DFT results

Experiment gives FeAu4 (alloy, Fm-3m) a saturation moment per atom of 0.52 μB (saturation magnetisation at 5 K).
Task: estimate the HSE06 result for FeAu4 (space group I4/mmm).
Answer: magnetic moment per atom 0.67 μB/atom

Task: estimate the PBEsol result for the (11-20) surface of SrRuAlO6 (space group P312) (5.0 Å film).
Answer: magnetic moment per atom 0.11 μB/atom

Task: estimate the r2SCAN result for the (1 0 1) face of Mn2Co4Ga2C (space group I4/mmm) (4.2 Å thick layer).
Answer: magnetic moment per atom 1.49 μB/atom

Measurements on DyOCl (P4/nmm) find a saturation moment per atom of 3.067 μB (tetragonal PbFCl-type, single crystal, in a saturating field, along a, 2 K, magnetometry).
Q: What does PBE0 give for DyOCl (space group P4/nmm)?
A: The magnetic moment per atom is 1.67 μB/atom.